First-principles data

1. RaSb2O6 (P-31m), biaxial ε_∥ = +3%, (0001) plane: PBEsol ΔE vs. the undeformed cell 21.19 meV/atom, direction-averaged in-plane stress σ_ip (positive for tension) 6.940 GPa
2. Ag2CuAlTe4 (I-4): r²SCAN mass per unit volume 5.808 g/cm³, mean distance to the closest neighbouring atom 2.610 Å, a-axis lattice constant 6.205 Å, lattice constant c 12.13 Å, average Te-site bond length (4 nearest neighbors) 2.669 Å
3. Ir3Co4 (Immm), under 9 GPa pressure: PBEsol (remark: doubtful) net magnetic moment μ 0.51 Bohr magnetons per atom
4. Ru3Pt2Ni (C2/m): HSE06 (remark: without LO-TO splitting) highest-frequency Γ mode without LO–TO splitting 252 cm⁻¹
5. Cd2SnPbP3Bi (P1): MACE-MPA-0 (machine-learned potential) bulk modulus B 35 GPa
6. NiPbF6 (R-3): PBEsol shear modulus (VRH average) 25.12 GPa, VRH Young's modulus 58.82 GPa, C11 53.62 GPa, C12 -1.21 GPa, C13 29.10 GPa, C33 80.79 GPa
7. B5PAs3Sb (R3m), biaxial ε_∥ = +3%, (10-10) plane: WC (remark: doubtful: the gap is so narrow that the bands may be crossed or inverted) calculated band-gap energy 0.11 eV
8. Li2MnCl4 (I-4): PET-OMat-S (machine-learned potential) shear modulus (VRH average) 5.98 GPa, VRH Young's modulus 15.49 GPa, C11 17.38 GPa, C12 11.28 GPa, C13 9.95 GPa, C33 17.12 GPa
9. ReO3 (P6/mmm): r²SCAN mass per unit volume 9.471 g/cm³, mean distance to the closest neighbouring atom 1.961 Å, a-axis lattice constant 3.569 Å, lattice constant c 3.722 Å, average Re-site bond length (8 nearest neighbors) 2.011 Å [lab value: ReO3 (Pm-3m): density = 7.43 g/cm³]
10. Pd4AgAu2 (C2), C2 ordering: PET-OMat-S (machine-learned potential) shear modulus (VRH average) 35.37 GPa, VRH Young's modulus 98.03 GPa, highest Γ-point phonon frequency of the simulation cell 188.1 cm⁻¹, ΔE relative to the C2/c configuration -0.756 meV/atom, ν_VRH 0.386, longitudinal sound speed in the polycrystalline material 3.757 km s⁻¹
11. Co3Zn2Si (P-3m1): PET-OMat-S (machine-learned potential) E_f -0.24 eV/atom
12. ordered RbNaAuSb0.5P0.5 (Pm): MVS median energy of optical transitions 3.708 eV
13. La2SnBr2 (P-3m1): r²SCAN+D3(BJ) lowest ω_opt(Γ) (< 0 if imaginary) 58.55 cm⁻¹
14. MgAl2HfO6 (P-3m1): LDA (remark: doubtful: it includes the strain energy of another functional's geometry) E_f -3.28 eV/atom
15. C28H24N2O4Te4 (P-1): r²SCAN+rVV10 CBM effective mass 0.82 m₀
16. ZnIrF6 (P-31c): LDA net magnetic moment μ 0.11 Bohr magnetons per atom
17. CuCoSnSe4 (Imma): HSE06 calculated band-gap energy 0.71 eV
18. wakefieldite (YVO4), biaxial ε_∥ = -2%, (100) plane: r²SCAN (remark: doubtful: two programs disagree under PBEsol) ΔE vs. the undeformed cell 12.54 meV/atom
19. 6R-TaS2 (R3m): r²SCAN+D3(BJ) N(E) within ~0.2 eV of E_F 0.563 states/eV per atom
20. NiRhPdGa (F-43m), biaxial ε_∥ = -1%, (001) plane: LDA average volume per atom 12.6 Å3/atom
21. V4Nb (R-3m): PBEsol N(E) within ~0.2 eV of E_F 1.687 states/eV per atom
22. In2AlSe4 (I-4), -1.5% biaxial strain in the (001) plane: MGGAC N(E) within ~0.2 eV of E_F 0.350 states/eV per atom
23. C16H12N2O8PtS4 (P-1), under 2 GPa pressure: r²SCAN+rVV10 average volume per atom 10.1 Å3/atom [lab value: C16H12N2O8PtS4 (P-1) at ambient pressure: volume = 11.49 Å³/atom (173 K, diffraction)]
24. BaMg2LaMn (P4/mmm): PBEsol+DMFT calculated band-gap energy 0.00 eV